First-principles data

crystal & symmetry & system & method & remark & result & measured \\
\hline
trigonal HfZr2N3 & P-3m1 & - & r2SCAN meta-GGA & - & near-Fermi-level density of states (DOS, window half-width ≈ 0.2 eV) 0.306 states/eV per atom & - \\
HfZr3N4 & P-6m2 & - & PET-OMat-S (machine-learned potential) & - & atomic volume 12.0 Å³/atom & - \\
tungsten disulphide & - & two-dimensional structure, +1% biaxial strain in its plane & PET-OMat-S+D3(BJ) (machine-learned potential) & - & E(ε) − E(0) 2.986 meV atom⁻¹; average in-plane stress σ2D (+ tensile, − compressive) 1.634 N/m & - \\
orthorhombic NaTa3O8 & Pmmn & +1.2% uniaxial strain along [010] & GGA-PBEsol & - & E(ε) − E(0) 0.633 meV atom⁻¹; uniaxial stress (+ tensile, − compressive) 1.335 GPa & - \\
Mo4S3Se3Te2 & P3m1 & +2.4% biaxial strain in the (0001) plane, other dimensions held & GGA-PBEsol & - & calculated energy gap 0.00 eV & - \\
monoclinic CoNi2Cu3Sn2 & Pm & +3% uniaxial strain along [100] & DFT-LDA & - & calculated energy gap 0.00 eV & - \\
SiAs2O7 & P63/m & - & revTPSS & - & hole effective mass mh* harmonically averaged over directions 2.901 m_0 & - \\
hexagonal indium monotelluride & P-6m2 & - & PET-MAD-S 1.6+D3(BJ) (machine-learned potential) & - & formation energy from the elements -0.47 eV atom⁻¹ & InTe (I4/mcm): formation enthalpy = -17.2 kcal/mol (298 K) \\
cubic Cs4SnS4 & P-43m & +1.2% biaxial strain in the (001) plane & mBJ & - & calculated Eg (direct) 3.431 eV & - \\
orthorhombic aluminium niobate & Cmmm & - & GGA-PBE & - & bulk modulus B0 202 GPa & - \\
monoclinic Sc2InN3 & C2/m & -0.75% uniaxial strain along [001] & GGA-PBEsol & - & longest In bond length in the first coordination shell 2.309 angstrom; mean lateral strain ε_lat 0.172 % & - \\
monoclinic CoNiSiO4 & P2_1/c & - & r2SCAN meta-GGA & - & calculated E_CBM − E_VBM over the mesh k-points only (may exceed the true Eg, taken as 0 if below 0.1 eV) 1.57 eV & - \\
rammelsbergite (nickel diarsenide) & - & +0.8% biaxial strain in the (001) plane & GGA-PBEsol & - & atomic volume 16.2 Å³/atom & unstrained NiAs2 (Pnnm): volume = 16.29 Å³/atom (diffraction) \\
tetragonal barium tritelluride & P-42_1m & - & HSE06@PBE & - & calculated energy gap 1.13 eV & - \\
tetragonal BaZrO2I2 & P4mm & - & PBE+D3(BJ) & - & frequency of the lowest Γ-point optical mode (negative values denote imaginary frequencies) -48.10 cm^-1 & - \\
hexagonal tantalum disilicide & P6/mmm & - & PET-OMAD-S (machine-learned potential) & - & bulk modulus B0 171 GPa & TaSi2 (P6422): bulk modulus = 192.5 GPa (295 K, resonant ultrasound spectroscopy) \\
monoclinic ordered Ta0.5Nb0.5Mo2P3 & Cm & - & GGA-PBEsol & - & formation energy from the elements -0.85 eV atom⁻¹ & - \\
orthorhombic ordered ZnSe0.75Te0.25 & Pmm2 & - & DFT-LDA & - & formation energy from the elements -0.60 eV atom⁻¹ & - \\
alpha-TiPd & - & +3% uniaxial strain along [010] & PET-MAD-S 1.6 (machine-learned potential) & without LO-TO splitting & highest-frequency Γ mode without LO–TO splitting 239 cm^-1 & - \\
trigonal ordered ZnS0.5Se0.5 & P3m1 & - & PET-MAD-S 1.6 (machine-learned potential) & - & frequency of the lowest Γ-point optical mode (negative values denote imaginary frequencies) 62.24 cm^-1 & - \\
orthorhombic GeSc2Se2Te2 & Imm2 & - & DFT-LDA & - & calculated energy gap 0.15 eV & - \\
NaTlZn2F6 & Pmm2 & at 5 GPa & SCAN & - & average electron effective mass 0.59 m_0 & - \\
In2AlGaO6 & R3 & - & GGA-PBE & - & Debye temperature ΘD from the average sound velocity 526.6 K & - \\
orthorhombic Ga2AlAs2Sb & Imm2 & -1.5% uniaxial strain along [100] & GGA-PBEsol & - & atomic volume 24.5 Å³/atom & - \\